1. LiF2H in P63/mmc, neutral H interstitial, 32-atom cell: HSE06 hybrid DFT calculated largest spacing between adjacent energy levels near the Fermi level 5.148 eV, calculated energy gap between occupied and unoccupied states 5.148 eV, total spin moment m_s of the cell 1 μB, highest spin moment of any atom 0.398 μB
2. cubic Sc2CrH6 in Fm-3m: HSE06 hybrid DFT calculated largest spacing between adjacent energy levels near the Fermi level 1.435 eV, calculated energy gap between occupied and unoccupied states 1.435 eV
3. orthorhombic VNbO4 in Pmma, substitutional tantalum impurity at the niobium site (Ta_Nb), 1 of 4 replaced: PBE0 (remark: doubtful) calculated largest spacing between adjacent energy levels near the Fermi level 2.391 eV
4. tetragonal Sr2TeH2 in I4/mmm, substitutional selenium impurity at the tellurium site (SeTe), 1 of 9 replaced: HSE06 hybrid DFT calculated largest spacing between adjacent energy levels near the Fermi level 2.416 eV, calculated energy gap between occupied and unoccupied states 2.416 eV
5. orthorhombic BaMgF4 (barium magnesium tetrafluoride) in Cmcm, substitutional copper impurity at the magnesium site (CuMg), 1 of 4 replaced: mBJ calculated largest spacing between adjacent energy levels near the Fermi level 3.343 eV, calculated energy gap between occupied and unoccupied states 3.343 eV; vs measured: undoped BaMgF4 (Cmc21): optical gap = 9.5 eV (absorption onset from transmission and excitation spectra)
6. monoclinic CdInGaO4 in Cm, substitutional nitrogen impurity at the oxygen site (NO) (next to 2 Cd, 1 Ga and 1 In), 1 of 16 replaced: r2SCAN+D3(BJ)-ATM calculated largest spacing between adjacent energy levels near the Fermi level 0.715 eV, calculated energy gap between occupied and unoccupied states 0.715 eV
7. Tl2MnSnCl6 in R-3: OFR2 (remark: not the ground state) calculated largest spacing between adjacent energy levels near the Fermi level 1.664 eV, calculated energy gap between occupied and unoccupied states 1.664 eV
8. BeZnS2 in I-42d: DD-r2SCANH calculated largest spacing between adjacent energy levels near the Fermi level 4.623 eV, calculated energy gap between occupied and unoccupied states 4.623 eV
9. ZrI2 (zirconium(II) iodide), neutral iodine vacancy (VI) (site 1 of 2) in a sheet, supercell of 36 atoms: GGA-PBEsol calculated largest spacing between adjacent energy levels near the Fermi level 0.220 eV, calculated energy gap between occupied and unoccupied states 0.220 eV
10. cubic boron monoarsenide: M08-HX calculated largest spacing between adjacent energy levels near the Fermi level 3.684 eV, calculated energy gap between occupied and unoccupied states 3.684 eV; vs measured: band gap = 1.8 eV (approximate value)
11. monoclinic Sc4InGaN6 in Pm, substitutional carbon impurity at the nitrogen site (CN) (next to 1 In and 5 Sc), 1 of 12 replaced: r2SCAN meta-GGA calculated largest spacing between adjacent energy levels near the Fermi level 0.826 eV, calculated energy gap between occupied and unoccupied states 0.000 eV
12. tetragonal ordered Cd0.25Hg0.5Zn0.25Te in P-4m2, neutral antisite mercury on the zinc sublattice (HgZn), supercell of 32 atoms: HISS+SOC calculated largest spacing between adjacent energy levels near the Fermi level 0.672 eV, calculated energy gap between occupied and unoccupied states 0.672 eV
13. monoclinic CaAu2GeS2Se2 in C2: DD-RSH-CAM calculated largest spacing between adjacent energy levels near the Fermi level 2.106 eV, calculated energy gap between occupied and unoccupied states 2.106 eV
14. monoclinic Ga7P2As2Sb3 in Cm, neutral antisite antimony on the phosphorus sublattice (SbP) (site 2 of 2), supercell of 28 atoms: HSE06 hybrid DFT calculated largest spacing between adjacent energy levels near the Fermi level 0.722 eV, calculated energy gap between occupied and unoccupied states 0.722 eV
15. monoclinic ordered CdSe0.375Te0.625 in Cm: HSE12s calculated largest spacing between adjacent energy levels near the Fermi level 1.433 eV, calculated energy gap between occupied and unoccupied states 1.433 eV
16. Chevrel-phase Mo3Se4, substitutional tungsten impurity at the molybdenum site (WMo), 1 of 12 replaced: HISS (remark: doubtful: the cell isn't fully relaxed) calculated largest spacing between adjacent energy levels near the Fermi level 1.347 eV, calculated energy gap between occupied and unoccupied states 0.268 eV; vs measured: undoped Mo3Se4 (Chevrel phase, R-3): band gap = 0 eV (a metal, no gap)
17. orthorhombic ordered In0.5Al0.5P in Pmm2: HSE06 hybrid DFT calculated largest spacing between adjacent energy levels near the Fermi level 2.163 eV, calculated energy gap between occupied and unoccupied states 2.163 eV; vs measured: In0.5Al0.5P (zincblende random alloy, F-43m): smallest direct gap = 2.6 eV (film, low-temperature optical absorption)
18. trigonal Li2CrO2F in P-3m1, substitutional cobalt impurity at the lithium site (CoLi), 1 of 8 replaced: HSE06 hybrid DFT (remark: not the ground state) calculated largest spacing between adjacent energy levels near the Fermi level 2.425 eV, calculated energy gap between occupied and unoccupied states 2.425 eV, total spin moment m_s of the cell 14 μB, highest spin moment of any atom 2.603 μB
19. monoclinic ordered Cd0.75Zn0.25S0.25Se0.75 in Pm, neutral sulfur vacancy (VS), supercell of 32 atoms: DD-r2SCANH calculated largest spacing between adjacent energy levels near the Fermi level 2.348 eV, calculated energy gap between occupied and unoccupied states 2.348 eV
20. cubic AgBC4N4 (silver tetracyanoborate) in P-43m, substitutional selenium impurity at the nitrogen site (SeN), 1 of 16 replaced: SCAN+rVV10 calculated largest spacing between adjacent energy levels near the Fermi level 2.416 eV, calculated energy gap between occupied and unoccupied states 0.000 eV
21. rhombohedral BiRuF6 in R-3: r2SCANh (remark: doubtful) calculated largest spacing between adjacent energy levels near the Fermi level 1.903 eV
22. O1-nickel(IV) oxide in P-3m1, substitutional copper impurity at the nickel site (CuNi), 1 of 9 replaced: HSE06+D3(BJ) (remark: doubtful) calculated largest spacing between adjacent energy levels near the Fermi level 1.091 eV
23. trigonal ordered Ga0.875Al0.125Te0.25Se0.75 in P3m1, substitutional iodine impurity at the selenium site (ISe) (site 5 of 6), 1 of 18 replaced: HSE06+D3(BJ) (remark: doubtful) calculated largest spacing between adjacent energy levels near the Fermi level 1.307 eV
24. trigonal Bi4 Ge1 Te7 in P-3m1, Ir on the Bi site (site 2 of 2), 1 in 12: rVV10 calculated largest spacing between adjacent energy levels near the Fermi level 0.276 eV, calculated energy gap between occupied and unoccupied states 0.276 eV; vs measured: undoped Bi4 Ge1 Te7 (P-3m1): band gap = 0.21 eV (powder, temperature dependence of resistivity in the intrinsic region)
25. Ga2AlB2As5 in R3m, Sn substituting for Ga (site 2 of 2), 1 in 6: r2SCAN meta-GGA calculated largest spacing between adjacent energy levels near the Fermi level 0.326 eV, calculated energy gap between occupied and unoccupied states 0.000 eV
26. half-Heusler TaIrGe, substitutional platinum impurity at the iridium site (PtIr), 1 of 8 replaced: HSE06 hybrid DFT calculated largest spacing between adjacent energy levels near the Fermi level 1.562 eV, calculated energy gap between occupied and unoccupied states 0.000 eV; vs measured: undoped TaIrGe (cubic half-Heusler (LiAlSi-type), F-43m): band gap = 1.64 eV (ceramic, 300 K, UV-vis diffuse reflectance)
27. rhombohedral Ba2LaNbO6 in R-3: TASK calculated largest spacing between adjacent energy levels near the Fermi level 4.281 eV, calculated energy gap between occupied and unoccupied states 4.281 eV
28. trigonal ordered In0.5Ga0.5P0.375As0.625 in P3m1: HISS calculated largest spacing between adjacent energy levels near the Fermi level 0.957 eV, calculated energy gap between occupied and unoccupied states 0.957 eV
29. CoAsS in Pca21, Te substituting for As, 1 in 8: DFT-LDA (remark: doubtful: the moment doesn't fit the electron count, so bands are partly filled on this k-mesh) calculated largest spacing between adjacent energy levels near the Fermi level 0.688 eV, calculated energy gap between occupied and unoccupied states 0.000 eV; vs measured: undoped CoAsS (cobaltite, Pca21): band gap = 0.5 eV
30. orthorhombic YbBr2 (ytterbium dibromide) in Pbca: DSH (remark: 4f levels left out) calculated largest spacing between adjacent energy levels near the Fermi level 6.518 eV, calculated energy gap between occupied and unoccupied states 6.518 eV
31. monoclinic ScBr2I in C2/m, substitutional zirconium impurity at the scandium site (ZrSc), 1 of 8 replaced: HSE06+D3(BJ) calculated largest spacing between adjacent energy levels near the Fermi level 2.095 eV, calculated energy gap between occupied and unoccupied states 1.295 eV, total spin moment m_s of the cell 1 μB, highest spin moment of any atom 0.586 μB
32. orthorhombic Cu2SiS3 in Cmc2_1, substitutional cadmium impurity at the copper site (CdCu), 1 of 12 replaced: MS-PBEl calculated largest spacing between adjacent energy levels near the Fermi level 0.534 eV, calculated energy gap between occupied and unoccupied states 0.513 eV; vs measured: undoped Cu2SiS3 (Cc): band gap = 2.56 eV (powder)